DFT results

| Formula | Symmetry | System | Theory | Volume per atom [Å3/atom] | experiment |
|---|---|---|---|---|---|
| TbAgTe2 | P-421m | - | r2SCANh | 30.0 | - |
| Ho3S4 | Cmmm | - | r2SCAN meta-GGA | 23.4 | - |
| chalcopyrite AgInS2 | - | - | r2SCANh | 24.6 | volume 24.16 Å³/atom (diffraction) |
| Ra5Nb2O10 | Cmc21 | - | r2SCANh | 18.1 | - |
| Ti2Si3 | Fmmm | - | r2SCAN meta-GGA | 14.6 | - |
| LaNiGe2 | Cmcm | - | r2SCAN meta-GGA | 19.3 | - |
| Ba2PtZn | R3m | - | r2SCAN meta-GGA | 37.8 | - |
| CdZn3Te4 | P-43m | - | r2SCAN meta-GGA | 30.2 | - |
| MoSeS | R3m | - | r2SCAN+D4 | 19.6 | - |
| Tl2Se3 | C2/c | - | r2SCAN meta-GGA | 28.9 | - |
| PbY3N2 | P63/mmc | - | r2SCAN meta-GGA | 18.9 | - |
| BaSn3O4 | R3m | - | r2SCAN meta-GGA | 20.5 | - |
| ZnAl2S4 | P-3m1 | - | HSE06+D3 | 19.3 | ZnAl2S4 (Fd-3m): volume 17.88 Å³/atom (diffraction) |
| Ti2TaSn | Cmcm | - | r2SCAN meta-GGA | 17.9 | - |
| Pt4B | P4/nmm | - | r2SCAN meta-GGA | 13.9 | - |
| Zr2Fe7 | C2/m | - | r2SCAN meta-GGA | 14.0 | - |
| TiFeSb | F-43m | - | r2SCAN+rVV10 | 17.8 | - |
| Ti5Sn2 | R-3m | nonmagnetic calculation | r2SCAN meta-GGA | 18.1 | - |
| Ti3ZnC2 MAX phase | - | - | r2SCAN meta-GGA | 12.6 | - |
| HgGa2O4 | Fd-3m | - | r2SCAN meta-GGA | 11.7 | - |
| Sc6SbO12 | R-3 | - | r2SCAN meta-GGA | 11.4 | - |
| ZnCr5Se8 | F-43m | - | r2SCAN meta-GGA | 21.1 | - |
| CaZn4Te5 | I-4m2 | - | r2SCAN+rVV10 | 30.7 | - |
| Ti3SnO8 | P2 | - | r2SCANh | 10.5 | - |
| Dy5Mg2 | I4/mmm | - | r2SCAN meta-GGA | 29.3 | - |
| Rb2MgTe2 | Ibam | - | r2SCAN+rVV10 | 40.3 | - |
| YFeO3 | R-3c | - | r2SCAN+U | 11.3 | YFeO3 (Pnma): volume 11.19 Å³/atom (diffraction) |
| La(CN2)F | Cmcm | - | HSE06 hybrid DFT | 13.2 | - |
| Ca2La8Cr5Ti5O30 | P-1 | - | r2SCAN+U | 11.9 | - |
| TiTe3 | P21/m | - | r2SCAN+rVV10 | 27.4 | - |
| Nb3Rh7 | Cmmm | - | r2SCAN meta-GGA | 14.7 | - |
| ordered Hg0.25Cd0.75 | P63/mmc | - | r2SCAN meta-GGA | 22.4 | - |